Crystal; Symmetry; Case; Functional; Remark; Top optical phonon [cm⁻¹]; experimental value
wurtzite magnesia; P6_3mc, hexagonal; -0.8% uniaxial strain parallel to [1-100]; DFT-PBEsol; without LO-TO splitting; 528; unstrained MgO (rocksalt, Fm-3m): highest zone-centre phonon 396 cm⁻¹ (single crystal, 300 K, infrared spectroscopic ellipsometry)
trigonal GaAl2NAs2; P3m1, trigonal; -; PET-OMAD-S (machine-learned potential); without LO-TO splitting; 653; -
tetragonal La2ScAlO6; P4/mmm, tetragonal; -; DFT-PBEsol; without LO-TO splitting; 785; -
orthorhombic Ru3Pd2Ge2Si3; Cmmm, orthorhombic; -; MACE-MPA-0 (machine-learned potential); without LO-TO splitting; 270; -
tetragonal ScOBiS2; P4/nmm, tetragonal; -; MACE-MPA-0+D3(BJ) (machine-learned potential); without LO-TO splitting; 535; -
rhombohedral InPd2BiSb2; R3m, rhombohedral; -; PET-OMat-S (machine-learned potential); without LO-TO splitting; 134; -
orthorhombic YSc3Al2N6; Pmm2, orthorhombic; -; PET-MAD-S 1.6+D3(BJ) (machine-learned potential); without LO-TO splitting; 762; -
rhombohedral In3Al4P3As4; R3m, rhombohedral; -; PET-OMAD-S+D3(BJ) (machine-learned potential); without LO-TO splitting; 391; -
cubic Nb6AlAs; Pm-3, cubic; -; PET-OMAD-S (machine-learned potential); without LO-TO splitting; 288; -
rhombohedral ordered Cd0.25Zn0.75S0.5Se0.5; R3m, rhombohedral; ε_biax = +2.4% in the (11-20) plane, all other strains zero; DFT-r2SCAN; without LO-TO splitting; 312; -
H2ZnO2; -; sheet, +0.5% biaxial strain in its plane; PET-OMat-S (machine-learned potential); without LO-TO splitting; 3786; -
orthorhombic Cd2NbC2; Imm2, orthorhombic; -; PET-OMat-S (machine-learned potential); without LO-TO splitting; 659; -
cubic ordered Sn0.5Ge0.5; F-43m, cubic; -; GFN1-xTB (tight binding); without LO-TO splitting; 229; -
cubic NaBaCeAsO6; F-43m, cubic; (001) in-plane biaxial strain of -4.5%; DFT-PBEsol; without LO-TO splitting; 873; -
orthorhombic ordered GeS0.5Se0.5; Pmn2_1, orthorhombic; -; DFT (LDA); without LO-TO splitting; 290; -
cubic perovskite CsHgCl3; -; -; DFT-PBE; without LO-TO splitting; 190; -
orthorhombic ZrTeO4; Cmmm, orthorhombic; -; MACE-MPA-0+D3(BJ) (machine-learned potential); without LO-TO splitting; 637; -
TaW2Mo2; Cm; -; EAM (force field); without LO-TO splitting; 243; -
trigonal ordered Sn2.5Ge0.5C2; P3m1, trigonal; -; PET-OMAD-S (machine-learned potential); "doubtful: it relaxed to a cell whose proportions differ from the given one's by over 8%; without LO-TO splitting"; 636; -
trigonal GaScO3; P3m1, trigonal; -; DFT-PBEsol; without LO-TO splitting; 550; -
hexagonal ordered TaAs0.5P0.5; P-6m2, hexagonal; +2% uniaxial strain parallel to [11-20]; SevenNet-0 (machine-learned potential); without LO-TO splitting; 299; -
CsCl-type TiRu; -; under an applied pressure of 1.5 GPa; DFT (LDA); without LO-TO splitting; 237; -
BaScIr6Si4; P6/mmm; -; PET-OMAD-S (machine-learned potential); without LO-TO splitting; 512; -
Ca2OsH6; Fm-3m; +2% biaxial strain in the (110) plane; DFT-PBE; without LO-TO splitting; 1919; -
cubic iron platinum; Pm-3m, cubic; -; DFT-PBEsol; "not the ground state; without LO-TO splitting"; 175; -
vacancy-ordered double perovskite Cs2TeCl6; Fm-3m; -1% biaxial strain in the (001) plane; DFT-PBEsol; without LO-TO splitting; 280; unstrained Cs2TeCl6 (Fm-3m): highest zone-centre phonon 289 cm⁻¹ (single crystal, Raman)
tetragonal barium ditelluride; I4/mcm, tetragonal; -; DFT-PBE; without LO-TO splitting; 167; -
tetragonal CoNiSi4; P4/mmm, tetragonal; (001) in-plane biaxial strain of -1.5%; SevenNet-0 (machine-learned potential); without LO-TO splitting; 358; -
monoclinic ordered ScSbS1.5Te1.5; Cm, monoclinic; -; PET-OMat-S+D3(BJ) (machine-learned potential); without LO-TO splitting; 297; -
tetragonal ordered PbS0.5Se0.5; P4/mmm, tetragonal; +1% uniaxial strain parallel to [001]; WC; without LO-TO splitting; 106; -
trigonal Ni2HgSn; P-3m1, trigonal; -; PET-OMat-S (machine-learned potential); without LO-TO splitting; 242; -
cubic La2RuBiO6; Fm-3m, cubic; -; SevenNet-l3i5 (machine-learned potential); without LO-TO splitting; 755; -